bcc magnesium by r2SCAN+D3(BJ) -> atomic volume 22.0 Å³ per atom; vs measured: Mg (P63/mmc): volume = 23.79 Å³/atom (diffraction)
Pt4 S3 Se5 (space group P3m1), I on the S site (I_S) (site 1 of 3), 1 of 9 replaced by r2SCAN+D3(BJ) -> average DOS within approximately ±0.4 eV of the Fermi level 0.240 states/eV per atom
Br6 Ge1 Mg1 (space group R3) by HSE06 -> theoretical electronic band gap 2.48 eV
β-nickel monoaluminide, Ga on the Al site (Ga_Al), 6.25% Ga-doped by r2SCAN -> lattice parameter a 2.862 Å, average distance from the dopant site to its 8 nearest neighbors 2.482 Å, ΔV_atom/V_atom 0.106 %